Computed values

- cubic ZnS: PBE theoretical largest eigenvalue gap in the neighborhood of the Fermi level 2.234 eV, theoretical gap between the highest occupied and lowest unoccupied levels 2.234 eV; vs measured: band gap = 3.68 eV (zincblende, 300 K)
- monoclinic BiCdO2Br (space group P21/m, #11), neutral Cd_i defect, 30-site supercell: PBEsol theoretical largest eigenvalue gap in the neighborhood of the Fermi level 1.114 eV, theoretical gap between the highest occupied and lowest unoccupied levels 1.059 eV; vs measured: BiCdO2Br (alloy, I4/mmm): band gap = 2.76 eV (nanostructure, diffuse reflectance)
- rhombohedral AlInMgO4 (space group R3m, #160): PBE0@PBE theoretical largest eigenvalue gap in the neighborhood of the Fermi level 4.775 eV, theoretical gap between the highest occupied and lowest unoccupied levels 4.775 eV
- trigonal GaIn3Se4 (space group P3m1, #156): HSE06@PBE theoretical largest eigenvalue gap in the neighborhood of the Fermi level 0.953 eV, theoretical gap between the highest occupied and lowest unoccupied levels 0.953 eV
- WSe2 (space group P63/mmc), V substituting for W, under -4.5% of biaxial strain in the (0001) plane, 1 in 8: LDA theoretical largest eigenvalue gap in the neighborhood of the Fermi level 0.709 eV, theoretical gap between the highest occupied and lowest unoccupied levels 0.000 eV; vs measured: undoped WSe2 (P63/mmc): band gap = 1.2 eV (indirect)
- rhombohedral GaInO3 (space group R3c, #161), Mo_In defect, 25% Mo substitution: PBE theoretical largest eigenvalue gap in the neighborhood of the Fermi level 2.194 eV, theoretical gap between the highest occupied and lowest unoccupied levels 0.000 eV; vs measured: undoped GaInO3 (β-Ga2O3 type, C2/m): band gap = 3.3 eV (approximate)
- B2NP (space group R3m), neutral B vacancy (next to 3 N and 1 P), 28-atom cell: PBE theoretical largest eigenvalue gap in the neighborhood of the Fermi level 0.222 eV, theoretical gap between the highest occupied and lowest unoccupied levels 0.000 eV
- orthorhombic Ta2O5 (space group Cmmm, #65), Nb_Ta defect, site fraction 1/8: HSE06@PBE theoretical largest eigenvalue gap in the neighborhood of the Fermi level 3.852 eV, theoretical gap between the highest occupied and lowest unoccupied levels 3.852 eV; vs measured: Ta2O5 (phase not stated): band gap = 4.0 eV (n-type)
- CsKH2 (space group R-3m): HSE06 theoretical largest eigenvalue gap in the neighborhood of the Fermi level 3.479 eV, theoretical gap between the highest occupied and lowest unoccupied levels 3.479 eV
- rhombohedral Au3K3Sb2 (space group R-3m, #166), Ge_Sb defect, site fraction 1/8: LDA theoretical largest eigenvalue gap in the neighborhood of the Fermi level 0.420 eV, theoretical gap between the highest occupied and lowest unoccupied levels 0.000 eV
- monoclinic Al2GaPAs2 (space group Cm, #8), neutral P_Ga defect, 36-site supercell: PBEsol0 (remark: doubtful) theoretical largest eigenvalue gap in the neighborhood of the Fermi level 1.160 eV
- Al5P2As3 (space group R3m): HSE03 theoretical largest eigenvalue gap in the neighborhood of the Fermi level 1.876 eV, theoretical gap between the highest occupied and lowest unoccupied levels 1.876 eV
- trigonal Al5GaP3As3 (space group P3m1, #156), neutral Ga_Al defect (site 3 of 5), 48-site supercell: HSE06@PBE theoretical largest eigenvalue gap in the neighborhood of the Fermi level 1.995 eV, theoretical gap between the highest occupied and lowest unoccupied levels 1.995 eV
- SrBr2 (space group Pnma): HSE06@PBE theoretical largest eigenvalue gap in the neighborhood of the Fermi level 5.508 eV, theoretical gap between the highest occupied and lowest unoccupied levels 5.508 eV
- cubic GaIn3P4 (space group P-43m, #215): PBE0@PBE theoretical largest eigenvalue gap in the neighborhood of the Fermi level 2.219 eV, theoretical gap between the highest occupied and lowest unoccupied levels 2.219 eV; vs measured: In0.75Ga0.25P (P63mc): band gap = 1.6 eV (nanostructure, 10 K, photoluminescence assigned to band-to-band emission)
- monoclinic InScSi2O7 (space group C2, #5), neutral V_O defect (site 3 of 4), 33-site supercell: HSE06+D3(BJ) theoretical largest eigenvalue gap in the neighborhood of the Fermi level 4.473 eV, theoretical gap between the highest occupied and lowest unoccupied levels 4.473 eV
- hexagonal LuH3O3 (space group P63, #173), Ti_Lu defect, site fraction 1/4: PBEsol theoretical largest eigenvalue gap in the neighborhood of the Fermi level 3.585 eV, theoretical gap between the highest occupied and lowest unoccupied levels 0.000 eV
- trigonal AlGaCu2O4 (space group P-3m1, #164), neutral Cu_Ga defect, (0001)-oriented, in-plane biaxial strain of -1.2%, supercell size 32 atoms: HSE06 theoretical largest eigenvalue gap in the neighborhood of the Fermi level 1.634 eV, theoretical gap between the highest occupied and lowest unoccupied levels 0.558 eV, net spin magnetic moment per cell 2 μ_B, largest local magnetic moment (spin contribution) 0.956 μ_B; vs measured: undoped CuAl0.5Ga0.5O2 (alloy, R-3m): band gap = 2.84 eV (optical absorption)
- wurtzite InN: PBEsol+D3 theoretical largest eigenvalue gap in the neighborhood of the Fermi level 0.209 eV, theoretical gap between the highest occupied and lowest unoccupied levels 0.000 eV; vs measured: band gap = 0.7 eV (approximate)
- InAl6P5As2 (space group Imm2): HSE06@PBE theoretical largest eigenvalue gap in the neighborhood of the Fermi level 1.869 eV, theoretical gap between the highest occupied and lowest unoccupied levels 1.869 eV
- monoclinic Zn3CdO4 (space group Pm, #6), Ag_Zn defect (site 2 of 3), ε_biaxial = -1.5%, strain plane (001) in the ordered-cell basis, doping level 1/12: HSE06 theoretical largest eigenvalue gap in the neighborhood of the Fermi level 1.135 eV, theoretical gap between the highest occupied and lowest unoccupied levels 1.135 eV, net spin magnetic moment per cell 1 μ_B, largest local magnetic moment (spin contribution) 0.364 μ_B; vs measured: Zn3CdO4 (alloy, P63mc): band gap = 2.46 eV (film, near-band-edge luminescence)
- Ga4SnSiO10 (space group Amm2), N substituting for O (site 2 of 6), 10% N: HSE06@PBE (remark: doubtful) theoretical largest eigenvalue gap in the neighborhood of the Fermi level 1.710 eV
- trigonal Hg2Mg2Se3Te (space group P3m1, #156): r²SCAN theoretical largest eigenvalue gap in the neighborhood of the Fermi level 0.343 eV, theoretical gap between the highest occupied and lowest unoccupied levels 0.343 eV
- trigonal Ga3InTeSe3 (space group P3m1, #156): r²SCAN theoretical largest eigenvalue gap in the neighborhood of the Fermi level 0.633 eV, theoretical gap between the highest occupied and lowest unoccupied levels 0.633 eV
- chalcopyrite GaAgS2: PBEsol+D3(BJ) theoretical largest eigenvalue gap in the neighborhood of the Fermi level 1.027 eV, theoretical gap between the highest occupied and lowest unoccupied levels 1.027 eV; vs measured: band gap = 2.7 eV (77 K, photoluminescence excitation)
- As2Se3, neutral V_As defect in a sheet, 30-site supercell: PBE theoretical largest eigenvalue gap in the neighborhood of the Fermi level 1.044 eV, theoretical gap between the highest occupied and lowest unoccupied levels 0.311 eV
- monoclinic GeSSe (space group Cc, #9): PW91 theoretical largest eigenvalue gap in the neighborhood of the Fermi level 1.849 eV, theoretical gap between the highest occupied and lowest unoccupied levels 1.849 eV
- trigonal GaInScN3 (space group P3m1, #156): revTPSS theoretical largest eigenvalue gap in the neighborhood of the Fermi level 1.692 eV, theoretical gap between the highest occupied and lowest unoccupied levels 1.692 eV
- rhombohedral Ge3Si3N8 (space group R3, #146), neutral V_Ge defect, 28-site supercell: PBE theoretical largest eigenvalue gap in the neighborhood of the Fermi level 2.415 eV, theoretical gap between the highest occupied and lowest unoccupied levels 0.000 eV
- rhombohedral AlScLa2O6 (space group R-3, #148), Ti_Sc defect, site fraction 1/4: PBEsol theoretical largest eigenvalue gap in the neighborhood of the Fermi level 3.685 eV, theoretical gap between the highest occupied and lowest unoccupied levels 0.000 eV
- geikielite (TiMgO3), Li_Mg defect, site fraction 1/8: r²SCAN theoretical largest eigenvalue gap in the neighborhood of the Fermi level 3.953 eV, theoretical gap between the highest occupied and lowest unoccupied levels 0.000 eV; vs measured: undoped TiMgO3 (geikielite, R-3): band gap = 3.7 eV
- orthorhombic Ge3Si5 (space group Cmm2, #35): PBEsol theoretical largest eigenvalue gap in the neighborhood of the Fermi level 0.315 eV, theoretical gap between the highest occupied and lowest unoccupied levels 0.315 eV